Calculated properties

- rhombohedral AuCuO₂ (space group R-3m): DFT-r2SCAN (remark: the magnetic order is undecided) max. atomic moment 0.89 μB, magnetic polarization J 0.00 T, magnitude of the spin polarization at the Fermi level 0.00 %, energy advantage of parallel spin alignment over the best alternative arrangement -1 meV per magnetic atom
- hexagonal Al₇CsGe₂Si₉Th₆ (space group P-6m2): DFT-r2SCAN ρ_calc 6.26 g/cm^3, formation energy ΔE_cp relative to the most competing phases -1 meV atom⁻¹, crystal binding energy relative to isolated atoms 4.93 eV per atom, density of states at the Fermi level 0.48 per eV per atom
- monoclinic BiO₁₆Sc₃Ti₅ (space group C2/m): DFT-r2SCAN bulk modulus B 106 GPa
- tetragonal H₂LaNa₃O₂ (space group I4/mmm): PBEsol ΔSCF, scaled to measurement estimated lowest 4f→5d absorption energy of Ce³⁺ 2.35 eV
- monoclinic AlCr₈Ni₃ (space group C2/m): DFT-r2SCAN rigidity modulus 92 GPa, E-modulus 223 GPa
- monoclinic K₄Sb₆Te₆Ti₉ (space group Pm): r2SCAN+rVV10 (remark: the magnetic order is undecided) max. atomic moment 1.25 μB, magnetic polarization J 0.01 T, magnitude of the spin polarization at the Fermi level 4 %
- monoclinic FeK₆S₁₂Sb₅ (space group C2): r2SCAN+rVV10 max. atomic moment 3.61 μB, magnetic polarization J 0.00 T, energy advantage of parallel spin alignment over the best alternative arrangement -1 meV per magnetic atom
- tetragonal ordered Hf₀.₈Zr₀.₂N (space group I4/m), neutral missing nitrogen atom, under nitrogen-rich conditions: DFT-r2SCAN formation enthalpy 3.26 eV
- rhombohedral Ag₁₄Ca₂Pd₃(01-15) surface (space group R-3m): DFT-r2SCAN γ_surf 1.05 J/m^2
- hexagonal AgCs₃P₂Rb₂ (space group P6₃/mmc): r2SCAN+rVV10 magnetic moment 0.00 μ_B/atom
- rhombohedral bismuth sulfide (Bi₂S₃) (space group R-3m): DFT-r2SCAN bulk modulus B 23 GPa [lab value: Bi2S3 (Pnma): bulk modulus 36.6 GPa]
- In4PbBi3 (space group I4/mcm), (111) surface: r2SCAN+rVV10 γ_surf 0.51 J/m^2
- MnCr2N3 (space group P6322): DFT-r2SCAN ρ_calc 6.17 g/cm^3, formation energy ΔE_cp relative to the most competing phases 75 meV atom⁻¹, crystal binding energy relative to isolated atoms 4.79 eV per atom, density of states at the Fermi level 0.18 per eV per atom
- ScAlO3 (space group R3c), (11-20) surface, against: SiC: band alignment (HSE06, as a correction to r2SCAN) electron barrier height Φ_e from cubic SiC calculated with HSE06 2.96 eV, hole barrier height Φ_h from cubic-phase SiC (HSE06) 1.46 eV, minimum band offset relative to cubic SiC at the most stable surface (HSE06) 1.46 eV
- orthorhombic AsCo₂NU(112) surface (space group Cmcm): DFT-r2SCAN (remark: on (112), N next to U, H to Co and U) dissociation barrier of adsorbed NH₃ (r2SCAN) 0.88 eV, r2SCAN saddle-point energy for NH₃ dissociation -0.07 eV, r2SCAN dissociative adsorption energy of NH₃ (adjacent fragments) -1.15 eV
- cubic N₁₂OP₆Zn₄ (space group I-43m), substitutional aluminum impurity at the zinc site: the study of a defect in HSE06 (with r2SCAN's lattice and size correction) defect acceptor ionization energy E_A − E_V calculated with HSE06 3.82 eV, ionisation energy of the defect's deepest level with respect to the nearer band edge (HSE06) 0.81 eV, Al donor level below the conduction band minimum (HSE06) 0.81 eV